Computed values

[HSE06@PBE] WSeS (Cm), -2% biaxial strain in the (001) plane: theoretical energy band gap = 1.42 eV; vs experimental value: WSeS (P3m1): optical gap 1.84 eV (film, 1 layer, photoluminescence band centre)
[LDA] ordered SnS1.75Se0.25 (No. 8), uniaxial ε_[001] = +2%, ε_⊥ = 0: theoretical energy band gap = 0.66 eV